BaHOI [Pnma, No. 62], point defect Y(Ba), 1 out of 8 by SOGGA -> computed maximum gap around the Fermi energy 3.249 eV, computed E_LUMO − E_HOMO 0.000 eV
Si2GeSn [I212121], Pb substituting for Si (next to 2 Ge and 2 Si), 1 in 16 by r²SCAN -> computed maximum gap around the Fermi energy 0.376 eV, computed E_LUMO − E_HOMO 0.376 eV
Ag2CdSnSTe3 [Cm] by HSE (remark: doubtful) -> computed maximum gap around the Fermi energy 0.643 eV
K2CuP [Cmcm], neutral P-on-Cu antisite, 32-atom cell by DD-RSH-CAM -> computed maximum gap around the Fermi energy 1.824 eV, computed E_LUMO − E_HOMO 1.824 eV
NiPdF6 [R-3, No. 148] by r2SCAN+rVV10 -> computed maximum gap around the Fermi energy 1.440 eV, computed E_LUMO − E_HOMO 1.440 eV
Sc7NiI12 [R-3], neutral I interstitial, 40-atom cell by B1WC (remark: doubtful) -> computed maximum gap around the Fermi energy 0.606 eV, computed E_LUMO − E_HOMO 0.606 eV
LiCO2 [P21/c, No. 14], point defect V(O)⁰ (site 2 of 2), supercell of 32 atoms by DD-PBE0 (remark: doubtful) -> computed maximum gap around the Fermi energy 5.502 eV
Cu2ZnSnS4 [I-42m], Fe substituting for Sn, 1 in 4 by HSE -> computed maximum gap around the Fermi energy 1.111 eV, computed E_LUMO − E_HOMO 0.000 eV, net magnetic moment of the simulation cell (spin only) 4 Bohr magnetons, maximum atom-resolved spin moment 3.817 Bohr magnetons
β-Y2Si2O7 [C2/m], Ca substituting for Y, 1 in 6 by GGA-PBEsol -> computed maximum gap around the Fermi energy 4.828 eV, computed E_LUMO − E_HOMO 0.000 eV
Ba5Ta4O15 [P-3m1] by DD-RSH-CAM -> computed maximum gap around the Fermi energy 5.592 eV, computed E_LUMO − E_HOMO 5.592 eV; vs expt.: band gap 3.98 eV (powder, UV-vis diffuse reflectance)
SrPS3 [P21/c, No. 14] by HSE -> computed maximum gap around the Fermi energy 4.306 eV, computed E_LUMO − E_HOMO 4.306 eV
cubic magnesium hexafluorozirconate by HSE -> computed maximum gap around the Fermi energy 9.223 eV, computed E_LUMO − E_HOMO 9.223 eV
digallium pentatelluride [I4/m, No. 87], point defect Pb(Ga), 1 out of 16 by sX-LDA -> computed maximum gap around the Fermi energy 0.591 eV, net magnetic moment of the simulation cell (spin only) 1 Bohr magnetons, maximum atom-resolved spin moment 0.163 Bohr magnetons; vs expt.: Ga2Te5 (I4/m): smallest direct gap 1.36 eV (film, optical absorption corrected for scattering)
wurtzite-derived magnesium germanium nitride, point defect W(Mg), 1 out of 8 by r2SCAN+D3(BJ) -> computed maximum gap around the Fermi energy 2.507 eV, computed E_LUMO − E_HOMO 0.177 eV; vs expt.: MgGeN2 (Pna21): band gap 4.28 eV (film, optical transmittance)
tin disulfide [Fd-3m, No. 227], point defect Cu(Sn), dopant: Cu, 6.25% by DD-r2SCANH (remark: doubtful) -> computed maximum gap around the Fermi energy 0.798 eV, computed E_LUMO − E_HOMO 0.798 eV; vs expt.: undoped SnS2 (hexagonal, P-3m1): band gap 2.22 eV (300 K)
rorisite (CaFCl) [P4/nmm], under +1.2% of biaxial strain in the (001) plane by DD-PBE0 -> computed maximum gap around the Fermi energy 8.848 eV, computed E_LUMO − E_HOMO 8.848 eV
AgCN4H4 [P-1, triclinic], neutral nitrogen antisite on the silver site, periodic cell with 40 atoms by B3PW91 (remark: doubtful) -> computed maximum gap around the Fermi energy 1.986 eV
Zn4Mg2S3Se3 [Cm, No. 8] by HSE -> computed maximum gap around the Fermi energy 2.863 eV, computed E_LUMO − E_HOMO 2.863 eV
Zn2ScSbO6 [R3, No. 146] by r²SCAN -> computed maximum gap around the Fermi energy 3.346 eV, computed E_LUMO − E_HOMO 3.346 eV
Ge6SSeTe4 [P1, No. 1] by HSE -> computed maximum gap around the Fermi energy 0.654 eV, computed E_LUMO − E_HOMO 0.654 eV
RuSc2LiO6 [P21/c, No. 14], point defect Ca(Sc), 1 out of 8 by r²SCAN (remark: not the ground state) -> computed maximum gap around the Fermi energy 0.611 eV, computed E_LUMO − E_HOMO 0.000 eV
LiNbO3-type ZnTiO3 [R3c], V substituting for Ti, 1 in 8 by HSE (remark: doubtful) -> computed maximum gap around the Fermi energy 2.764 eV; vs expt.: undoped ZnTiO3 (R-3): band gap 3.1 eV
SrBi2O4 [C2/m], Pd substituting for Bi (site 2 of 2), 12.5% Pd by vdW-DF-C09 -> computed maximum gap around the Fermi energy 1.281 eV, computed E_LUMO − E_HOMO 0.090 eV
Ge2Bi2Te5 [P1, No. 1], point defect V(Te)⁰ (site 6 of 10), supercell of 36 atoms by PBE0 (remark: doubtful) -> computed maximum gap around the Fermi energy 1.266 eV, computed E_LUMO − E_HOMO 1.266 eV
NaTePO5 [P-1, No. 2], point defect S(O) (site 5 of 5), 1 out of 20 by DFT-LDA -> computed maximum gap around the Fermi energy 3.183 eV, computed E_LUMO − E_HOMO 3.183 eV; vs expt.: undoped NaTePO5 (P-1): band gap 3.83 eV (powder, 298 K, UV-vis-NIR diffuse reflectance)
HgCd5SeTe5 [P3m1, No. 156] by r2SCAN-L -> computed maximum gap around the Fermi energy 0.435 eV, computed E_LUMO − E_HOMO 0.435 eV
AlBa2SiP [P-1, No. 2], point defect V(P)⁰, supercell of 30 atoms by HSE -> computed maximum gap around the Fermi energy 0.443 eV, computed E_LUMO − E_HOMO 0.000 eV
B2NP [P-4m2, No. 115], point defect Si(N), 1 out of 16 by DFT-LDA -> computed maximum gap around the Fermi energy 1.125 eV, computed E_LUMO − E_HOMO 0.000 eV
TiZrMgO5 [Cm, No. 8] by DD-r2SCANH -> computed maximum gap around the Fermi energy 5.542 eV, computed E_LUMO − E_HOMO 5.542 eV
SnPb6Se4Te3 [Cm, No. 8], point defect V(Se)⁰ (site 2 of 4), supercell of 42 atoms by MGGAC -> computed maximum gap around the Fermi energy 0.486 eV, computed E_LUMO − E_HOMO 0.352 eV
Cs2Ca2PAs [P4mm], Bi substituting for P, 12.5% Bi by HSE -> computed maximum gap around the Fermi energy 2.146 eV, computed E_LUMO − E_HOMO 2.146 eV
M-gadolinium tantalate, point defect F(O) (4-fold site), dopant: F, 6.25% by DSH -> computed maximum gap around the Fermi energy 5.178 eV, computed E_LUMO − E_HOMO 1.034 eV, maximum atom-resolved spin moment 6.986 Bohr magnetons